Simulation summary

We ran RS-DDH on KAlSiO4 (I-4) and found that its calculated min. direct gap is 8.837 eV.
We ran evGW@r2SCAN on KZnSO4F (C2/c) and found that its calculated min. direct gap is 8.335 eV.
When Y2C3N6 (C2/m) is calculated with HSE06, the calculated min. direct gap is 3.800 eV.
When NaGaP2Se3S3 (P1) is calculated with HSE06+D3, the calculated min. direct gap is 2.600 eV.
We ran HISS+SOC on Hf4S5Te3 (Pm) (+1.6% [100] uniaxial strain, lateral dimensions fixed) (remark: doubtful) and found that its calculated min. direct gap is 0.622 eV.
When HfO2 (Pbcn) (in the unit cell of TiO2) is calculated with PBEsol, the calculated min. direct gap is 4.623 eV. Experimentally, unstrained HfO2 (monoclinic, P21/c) has a smallest direct gap of 5.61 eV (powder, 300 K, diffuse reflectance).
We ran HSE06 on Th2N2Se (P-3m1) and found that its calculated min. direct gap is 2.491 eV.
When BaV2O6 (C2/m) is calculated with DD-PBE0+SOC, the calculated min. direct gap is 5.687 eV.
When AsSeBr (P21/m) is calculated with HSE06+D3(BJ), the calculated min. direct gap is 1.589 eV, the harmonic average of the effective mass of holes over crystal directions is 1.042 m_0, the G_VRH is 12.64 GPa, the Young's modulus E in the Hill approximation is 32.64 GPa and the polycrystalline Poisson's ratio ν (Hill average) is 0.291.
When LiCd2GaS4 (I-42m) ((001) plane strained biaxially by -3%) is calculated with SCAN, the calculated min. direct gap is 2.349 eV.
When RbBaCO3F (P-6m2) is calculated with HSE06, the calculated min. direct gap is 5.680 eV.
We ran DD-PBE0 on Li5PSe (P4/mmm) (in the unit cell of Li5PS) and found that its calculated min. direct gap is 3.125 eV.
We ran HSE06 on CaMgO2 (Pmmn) ((001) plane strained biaxially by +2.4%) and found that its calculated min. direct gap is 5.571 eV.
When wurtzite ZnSe (P63mc) is calculated with r2SCAN+D3(BJ), the calculated min. direct gap is 2.034 eV. In the lab, it shows a band gap of 2.8 eV (wurtzite, 0 K, direct).
When chalcopyrite-type ZnSiP2 is calculated with HSE06, the calculated min. direct gap is 2.006 eV. In the lab, it shows a smallest direct gap of 2.96 eV (298 K).
We ran LDA on GaAl2BN4 (I-4) (-1% biaxial strain in the (001) plane) and found that its calculated min. direct gap is 3.083 eV.
When TiSiC2 (R3m) ((0001) plane strained biaxially by +2%) is calculated with HISS, the calculated min. direct gap is 2.290 eV, the strain energy per atom is 12.71 meV per atom and the average in-plane stress (tensile positive) is 8.580 GPa.
When BaCa2S3 (Immm) is calculated with HSE06, the calculated min. direct gap is 2.852 eV.
When AgGa2SbTe2 (I-4m2) (in the unit cell of AgGa2AsTe2) is calculated with PBE0+SOC, the calculated min. direct gap is 1.085 eV.
We ran HSE06+D3(BJ) on ZrP2O6F2 (P-3m1) ((0001) plane strained biaxially by +2%) and found that its calculated min. direct gap is 5.830 eV, its strain energy per atom is 6.510 meV per atom and its average in-plane stress (tensile positive) is 3.881 GPa.
When Sr2InSbO6 (C2/m) is calculated with evGW0@r2SCAN, the calculated min. direct gap is 4.133 eV. When Sr2InSbO6 (P21/c) is measured, the optical gap is 4.0 eV (roughly, leaving aside a weak absorption at lower energies, at room temperature, by diffuse reflectance, on a powder).
We ran PBEsol on Cd5S4Se (R3m) (external pressure of 2 GPa) and found that its calculated min. direct gap is 0.714 eV.
We ran DD-r2SCANH+SOC on KNa4Br5 (R-3m) (in the unit cell of KNa4Cl5) and found that its calculated min. direct gap is 7.490 eV.
We ran PBEsol+D3(BJ) on Mg2SiO4 (P-3m1) and found that its calculated min. direct gap is 4.759 eV. In the lab, Mg2SiO4 (forsterite, Pnma) shows a band gap of 8.8 eV (298 K, approximate value).